Calculated properties

With HSE, we obtain for Al3P2As (Imm2) ((001)-plane biaxial strain: -1.6%) a calculated band gap Eg of 2.01 eV. Calculations on Ba2Mg2Bi2O (P63/mmc) with HSE yield a calculated minimum direct band gap of 1.343 eV. With PBEsol+DMFT, we obtain for Ba2CoAuN (P4/mmm) a largest screened d-shell local moment in the paramagnetic phase of 1.153 μB, an instantaneous d-shell moment (maximum over sites) of 1.829 μB and a QP mass enhancement of 2.945. With r²SCAN, we obtain for CsCl-type RhIn (Pm-3m) (-3% biaxial strain parallel to (001), zero out-of-plane strain) a lowest zone-center optical phonon frequency (negative if imaginary) of 201.1 cm^-1. Calculations on TaNb2S6 (Cm) with optPBE-vdW yield a ΔEf of -1.20 eV atom⁻¹. Calculations on SrIn2I4 (C2/m) (at 1 gigapascals) with r²SCAN yield a distance from indium to the furthest atom in its first coordination sphere of 4.044 Å and a dilatation ΔV/V of -7.881 %. Calculations on K4InI5 (I4/m) with HSE yield a calculated band gap Eg of 3.39 eV. Calculations on CaHgNi4 (F-43m) with PET-OMat-S (machine-learned potential) yield a bulk modulus of 114 GPa. Calculations on CaAl2S4 (Cccm) with PET-OMAD-S (machine-learned potential) yield a Voigt–Reuss–Hill shear modulus of 24.33 GPa, a Hill-averaged Young's modulus of 60.74 GPa, a Γ-point frequency of the computational cell's topmost phonon branch of 508.1 cm^-1, a Poisson's ratio (Voigt–Reuss–Hill average) of 0.248, a polycrystalline longitudinal sound velocity of 5.408 km/s and a vt (polycrystal) of 3.131 km/s. Calculations on SnTaNbO6 (Cm) (-0.5% biaxial strain in the (001) plane) with DFT-LDA yield a calculated band gap Eg of 2.30 eV. Calculations on NbCu2 (Immm) with GGA-PBEsol yield an atomic volume of 13.5 Å³ per atom. Calculations on MgGa2Se2STe (P1) with DFT-LDA yield a ΔEf of -0.72 eV atom⁻¹. Calculations on MgPbP2O8 (C2/m) (cell parameters taken from MgSnP2O8) with r²SCAN yield a ⟨dNN⟩ of 1.612 Å and a mean Pb-site bond distance (CN = 6) of 2.161 Å. Calculations on Pd6InSb (P-6m2) with GGA-PBEsol yield a density of states N(E) averaged over approximately EF ± 0.2 eV of 0.381 states/eV per atom, a Voigt–Reuss–Hill shear modulus of 48.01 GPa, a Hill-averaged Young's modulus of 132.1 GPa, an elastic stiffness constant C11 of 261.5 GPa, an elastic stiffness constant C12 of 138.0 GPa and an elastic stiffness constant C13 of 127.1 GPa. Calculations on AsSeCl (P3m1) (+3% biaxial strain in the (0001) plane) with DFT-LDA yield a calculated band gap Eg of 0.82 eV. Calculations on ScZr4In (Cmmm) with PET-MAD-S 1.6 (machine-learned potential) yield a ΔEf of -0.19 eV atom⁻¹. With SevenNet-l3i5 (machine-learned potential), we obtain for ScGa2AlN4 (Pmm2) (+1% uniaxial strain along [100]) an atomic volume of 12.3 Å³ per atom. Calculations on LiFeO3 (R-3) with r²SCAN yield an atomic volume of 9.2 Å³ per atom. With PET-OMAD-S+D3(BJ) (machine-learned potential), we obtain for LuScTe2BrCl (Pmm2) (+3% biaxial strain in the (001) plane, other dimensions held) (remark: without LO-TO splitting) a highest Γ-point phonon frequency of 270 cm^-1. With GGA-PBEsol, we obtain for BaMnP (P4/nmm) an atomic volume of 24.1 Å³ per atom. With HSE, we obtain for delafossite LaCuO2 an atomic volume of 18.1 Å³ per atom. Experiment gives LaCuO2 (R-3m) a volume of 18.10 Å³/atom (diffraction). With AM05, we obtain for NiAs-type AlAs (P63/mmc) (+2% uniaxial strain along [0001]) (remark: doubtful) a strain energy per atom of 1.828 meV/atom. Calculations on Ca2LaTaO6 (R-3) with MACE-MPA-0 (machine-learned potential) (remark: without LO-TO splitting) yield a highest Γ-point phonon frequency of 727 cm^-1. Calculations on CaCdGe (P4/nmm) (cell parameters taken from CaMgGe) with PET-MAD-S 1.6 (machine-learned potential) yield a lowest zone-center optical phonon frequency (negative if imaginary) of 80.51 cm^-1.